Calculated properties

crystal, space group, case, expt., theory, remark, result
ordered Na0.5Li0.5S, "P3m1, No. 156", "+1.5% biaxial strain parallel to (0001), zero out-of-plane strain", -, DFT-PBEsol, doubtful: the differences between the cells may be largely numerical noise or rounding, hole effective mass (harmonic mean over directions) 1.341 m0
ordered Ge0.75Si0.25O2, "P2, No. 3", "(001) biaxial strain, ε = -0.5%", -, DFT-PBEsol, -, calculated E_g 2.7 eV
C2SiTa, "P3m1, No. 156", -, -, PET-OMat-S (machine-learned potential), -, V/N 12 Å³/atom
W4S5Se3, P3m1, -, -, PBE+D3(BJ), -, calculated minimum vertical band gap 0.907 eV
SnPbSi2O8, Imm2, -, -, mBJ, -, hole effective mass (harmonic mean over directions) 1.815 m0
F4FeMg, "Cmmm, No. 65", -, -, DFT-PBE, -, Voigt–Reuss–Hill shear modulus 36.39 GPa; E_VRH 96.06 GPa; maximum site-projected spin moment 3.701 Bohr magnetons
BaCu2IP, "I4mm, No. 107", -, -, PBE+D3, -, calculated minimum vertical band gap 0.658 eV
Bi2InSbTe6, -, sheet, -, MS2, doubtful, ionization potential (IP) 5.4 eV
rock-salt NaBr, Fm-3m, -3.6% biaxial strain in the (001) plane, -, LAK, -, hole effective mass (harmonic mean over directions) 0.984 m0; E(ε) − E(0) 17.45 meV atom⁻¹; average of the two in-plane principal stresses (tension taken as positive) -3.441 GPa
Al2C3Cs3Nb, "P-62m, No. 189", -, -, DFT-PBE, -, formation energy from the elements 0.5 eV per atom
BiCl2CuS, "Cmcm, No. 63", -1% strain applied along the [100] axis, -, PBE+D3(BJ), doubtful, hole effective mass (harmonic mean over directions) 1.132 m0
LaPd2Si2, I4/mmm, +1.5% biaxial strain in the (001) plane, -, DFT-PBE, -, V/N 19 Å³/atom
GeS2Se2Sn, -, 2D form, -, DFT-PBEsol, -, E_vac − E_CBM 5.6 eV
ordered In0.5Ga0.5Te, "I222, No. 23", "(010) biaxial strain, ε = +1%", -, DFT-PBE, -, unit-cell parameter a 7.076 Å; unit-cell edge length b 8.325 Å; unit-cell parameter c 8.575 Å; ρ 5.782 g cm⁻³; mean distance to the closest neighbouring atom 2.916 Å; shortest Ga–neighbor distance in the first coordination shell 2.695 Å
Co2FeNi, "Pmm2, No. 25", -, -, DFT-PBEsol, -, magnetic moment per atom 1.6 μB/atom
BiHfKO6Sr, "P42/mmc, No. 131", -, -, SevenNet-0 (machine-learned potential), -, V/N 15 Å³/atom
Ba2Cl6Mg, "P-3m1, No. 164", -, -, PET-MAD-S 1.6 (machine-learned potential), -, V/N 29 Å³/atom
SbNb2VO10, Pm, -, -, DFT-r2SCAN, -, hole effective mass (harmonic mean over directions) 2.182 m0
B2SiV5 T2 phase, -, "(100) biaxial strain, ε = +0.8%", -, DFT-r2SCAN, -, D(E) averaged from about 0.4 eV below to about 0.4 eV above E_F 0.435 states/eV per atom; E(ε) − E(0) 2.324 meV atom⁻¹; average of the two in-plane principal stresses (tension taken as positive) 4.221 GPa
antiferrodistortive strontium titanium oxide, -, "(001) biaxial strain, ε = -0.75%", "unstrained SrTiO3 (perovskite, I4/mcm): band gap = 3.26 eV (single crystal, 3 K, optical absorption)", DFT-PBEsol, -, calculated E_g 2.0 eV
Hf2N2S, "P63/mmc, No. 194", -, -, PBE0, -, calculated minimum vertical band gap 3.605 eV
MgS8Y4Zn, "F-43m, No. 216", "uniaxial [111] strain of +1.5%, laterally clamped", -, DFT-r2SCAN, -, mean distance to the closest neighbouring atom 2.537 Å; shortest Mg–neighbor distance in the first coordination shell 2.488 Å; maximum distance from Mg to its first-shell neighbors 2.502 Å
BClN2Sn, "I-4m2, No. 119", -, -, DFT-PBEsol, -, V/N 13 Å³/atom
elemental selenium (Se), "C2/m, No. 12", at 1.5 gigapascals, "Se (P21/c) at ambient pressure: volume = 29.25 Å³/atom (150 K, diffraction)", DFT-r2SCAN, -, V/N 22 Å³/atom